1. orthorhombic CuAl₃ (space group Pnma, orthorhombic): r2SCAN C11 160 GPa, C12 66.6 GPa, C13 81.6 GPa, C22 183 GPa, C23 67.9 GPa, C33 149 GPa
2. rhombohedral Yb₆RuO₁₂ (space group R3̄, rhombohedral): r2SCAN ħω_p 0.79 eV, rms band velocity at the Fermi level 0.78 ×10⁵ m/s, bulk resistivity × electron mean free path 64.9 ×10⁻¹⁶ Ω m², min. plasma freq. 0.76 eV, max. plasma freq. 0.85 eV, figure of merit ρλ along the optimal transport axis 58.2 ×10⁻¹⁶ Ω m²
3. rhombohedral Sr₃V(BO₃)₃ (space group R3̄, rhombohedral): r2SCAN+U ρ_calc 4.32 g/cm³
4. monoclinic MnV₂O₆ (manganese(II) metavanadate) (space group C2/c, monoclinic): HSE06 calculated direct band gap 2.73 eV; vs lab value: MnV2O6 (C2/m): smallest direct gap 1.44 eV (powder, diffuse reflectance)
5. TiVFe2 (space group Fm-3m): r2SCAN ħω_p 5.33 eV, rms band velocity at the Fermi level 4.67 ×10⁵ m/s, bulk resistivity × electron mean free path 8.74 ×10⁻¹⁶ Ω m², spin polarization P of the electric current 49 %
6. monoclinic K₂USnSe₄ (space group P2/m, monoclinic): r2SCAN+rVV10 shifted to the HSE06 gap calculated offset of the absorption onset above the band gap 0.40 eV, direct-transition absorption onset at α = 10 × 10⁴ cm⁻¹ 2.34 eV, 589 nm absorption coefficient due to k-conserving transitions 2.8 per μm, theoretical maximum power conversion efficiency of a 0.5 μm thick solar cell from direct absorption 18.9 %
7. rhombohedral VSe₂ (vanadium(IV) selenide) (space group R3m, rhombohedral): r2SCAN+rVV10 per-atom electron population of the occupied V(3d) states 3.8, band center ε_3d − E_VBM of occupied V states -2.16 eV, per-atom electron population of the occupied Se(4p) states 4.4, band center ε_4p − E_VBM of occupied Se states -3.01 eV
8. tetragonal MoPdPt₆ (space group P4/mmm, tetragonal): r2SCAN E_form -0.20 eV/atom
9. hexagonal BaPt₃AuGa (space group P6̄m2, hexagonal): r2SCAN reflectivity at 450 nm 51 %, reflectivity at 550 nm 56 %, reflectivity at 633 nm 58 %, reflectivity at 650 nm 59 %
10. monoclinic Ba(BrO₃)₂ (barium bromate) (space group C2/c, monoclinic): r2SCAN C46 -3.7 GPa
11. rhombohedral Sr₃Ca₃TiS₈ (space group R3̄m, rhombohedral): r2SCAN+rVV10 Vzz(Sr) 3.47 ×10²¹ V/m², strontium electric field gradient (EFG) asymmetry parameter 0.89, magnitude of e²qQ/h at the Sr site 25.6 MHz, highest nuclear quadrupole resonance frequency of strontium 3.97 MHz, Vzz(Ca) 1.29 ×10²¹ V/m², calcium electric field gradient (EFG) asymmetry parameter 0.19
12. rhombohedral Sc₄MgHf₂ (space group R3̄m, rhombohedral): r2SCAN net magnetization 0.00 μB/atom
13. trigonal KCaPuBr₆ (space group P3̄1c, trigonal): r2SCAN+U formation energy relative to the convex hull 7 meV/atom, ρ_calc 3.91 g/cm³
14. monoclinic OsICl₆ (space group C2/m, monoclinic): r2SCAN+rVV10 electron effective mass for density of states calculations 2.9 m_0, CB effective density of states at 300 K 1.2e+20 per cm³, separation between the lowest conduction band and the next one of the same spin 0.31 eV, hole effective mass 1.4 m_0, mh* (DOS) 1.4 m_0, effective valence band density of states (300 K) 4e+19 per cm³
15. Ta2Se9 (space group C2/c): r2SCAN+rVV10 atomic volume 25.8 A^3/atom
16. orthorhombic V₃GeN (space group Cmcm, orthorhombic): r2SCAN DOS at EF 0.73 per eV per atom